Computed values

[EAM (force field)] CoAg2Cu5 (P3m1), uniaxial [1-100] strain of -0.75%: strain energy = 0.159 meV atom⁻¹, uniaxial stress σ (positive in tension) = -0.526 GPa
[DFT (LDA)] Sr2ScTaO6 (P4/mmm): calculated lowest direct bandgap = 1.381 eV
[DFT (r2SCAN)] Sr2HfTiO6 (Fm-3m): mean atomic volume = 12.9 Å3/atom
[DFT (PBEsol)] WV3P4 (P-3m1): density of states N(E) averaged over approximately E_F ± 0.2 eV = 0.445 states/eV per atom
[PET-OMat-S (machine-learned potential)] ordered NaAuSe0.5Te0.5 (P4mm): lowest optical phonon frequency at Γ (imaginary shown as negative) = -65.78 cm^-1
[DFT (r2SCAN)] InGaNSb (P3m1) (remark: doubtful): ⟨v_F⟩ = 4.416 10⁵ m/s
[GLLB-SC] zinc-blende aluminum phosphide, (110)-plane biaxial strain: -0.8%: directionally averaged hole effective mass (harmonic mean) = 0.392 m0
[GW (G₀W₀@PBE)] wurtzite magnesium oxide: calculated E_gap = 5.84 eV [expt.: MgO (Fm-3m): band gap = 7.8 eV (direct)]
[DFT (r2SCAN)] Ag2La2Si3O10 (I4/mmm), fixed Na2La2Si3O10 cell: electron effective mass m* = 0.61 m0
[DFT (PBEsol)] Sn3S2Se (C2/c): configurational energy (Immm ordering taken as zero) = -0.549 meV atom⁻¹
[DFT (PBE)] Ga2NP (P3m1), (0001) in-plane biaxial strain of +2%, no out-of-plane cell relaxation: mean nearest-neighbour distance = 2.111 Å, minimum first-shell coordination distance d_min of Ga = 1.987 Å, distance from gallium to the furthest atom in its first coordination sphere = 2.400 Å
[PBE+U] BiMn2SbO6 (Cmcm): formation energy = -1.80 eV atom⁻¹
[DFT (PBE)] TlSbO3 (R-3): mean atomic volume = 20.2 Å3/atom [expt.: TlSbO3 (P6322): volume = 17.40 Å³/atom (diffraction)]
[DFT (PBE)] aluminum niobate (AlNbO4) (P-4m2), fixed ScNbO4 cell: calculated lowest direct bandgap = 1.800 eV
[PET-OMat-S (machine-learned potential)] GaBNAs (P3m1) (remark: doubtful: it includes the strain energy of another functional's geometry): formation energy = -0.31 eV atom⁻¹
[DFT (PBE)] WMoO6, sheet, +2% uniaxial strain in its plane, at right angles to a shortest lattice vector: a-axis lattice constant = 3.710 Å, b = 3.927 Å, mean nearest-neighbour distance = 1.782 Å, height difference Δz between the highest and lowest atoms = 6.400 Å, minimum first-shell coordination distance d_min of O = 1.680 Å, distance from oxygen to the furthest atom in its first coordination sphere = 2.132 Å
[SevenNet-l3i5 (machine-learned potential)] PbHgTe2 (P3m1) (remark: without LO-TO splitting): highest optical phonon frequency at Γ = 120 cm^-1
[DFT (PBEsol)] SbGaSe2Te, 2D sheet (remark: doubtful: it includes the strain energy of another functional's geometry): formation energy = -0.21 eV atom⁻¹
[PET-OMat-S (machine-learned potential)] B3 magnesium selenide: G_VRH = 15.49 GPa, Hill-averaged Young's modulus = 41.72 GPa, elastic constant C11 = 57.48 GPa, elastic constant C12 = 39.22 GPa, elastic constant C44 = 22.08 GPa, ν_H = 0.346
[DFT (PBE)] ordered ZrGe0.5Si0.5O4 (Pmmm): calculated lowest direct bandgap = 1.338 eV
[DFT (PBE)] La2PbS4 (I-42d), uniaxially strained by +3% along [110], zero transverse strain (remark: doubtful): directionally averaged hole effective mass (harmonic mean) = 0.767 m0
[DFT (PBE)] face-centered cubic cobalt: magnetic moment per atom = 1.67 μ_B/atom [expt.: saturation moment per atom = 1.7 μB (fcc, approximate value)]
[vdW-DF-C09] Ti6AgAu (I4/mmm) (remark: doubtful): magnetic moment per atom = 0.00 μ_B/atom
[WC] NaLaZr2O6 (P4/mmm), at 16 GPa: calculated lowest direct bandgap = 3.276 eV